First-principles data

Th$_{2}$OsZn in P2$_{1}$/m was studied in r²SCAN, where its V/N equals 24.4 Å3/atom.
Within r²SCAN+rVV10, Sr$_{8}$Sb$_{5}$Br in I$\bar{4}$ is found to have a V/N of 35.0 Å3/atom.
Sc3Au2Zn4 in C2/m was studied in r²SCAN, where its V/N equals 17.6 Å3/atom.
Within r²SCAN+rVV10, GdAsTe in Pnma is found to have a V/N of 25.6 Å3/atom. Experimentally, it has a volume of 25.32 Å³/atom (153 K, diffraction).
Yb$_{2}$CuOsO$_{6}$ in C2/m was studied in r²SCAN+U, where its V/N equals 11.9 Å3/atom.
AgCdTeBr in R3m was studied in r²SCAN+rVV10, where its V/N equals 32.5 Å3/atom.
LaScMoO$_{6}$ in P312 was studied in r²SCAN, where its V/N equals 13.8 Å3/atom.
Ca3Ni2Zn9 in Immm was studied in r²SCAN, where its V/N equals 17.3 Å3/atom.